When cesium tetrachlorocuprate (space group Pnma, orthorhombic) is calculated with revPBE+D3, the C33 is 20.0 GPa, the C44 is 1.4 GPa and the C66 is 3.4 GPa. When wolframite indium tantalate is calculated with revTPSS, the K0 is 177 GPa. As measured, InTaO4 (P2/c) has a bulk modulus of 179 GPa (powder, X-ray diffraction under pressure). We ran r²SCAN with its own U and V on epsilon-FeSi (space group P213) (on the r2SCAN structure) (remark: with U alone) and found that its μ_spin(Fe) is 2.47 μ_B. When monoclinic nickel diphosphide is calculated with optB88-vdW, the V/N is 15.1 Å³ per atom. When it is measured, the volume is 14.59 Å³/atom (diffraction).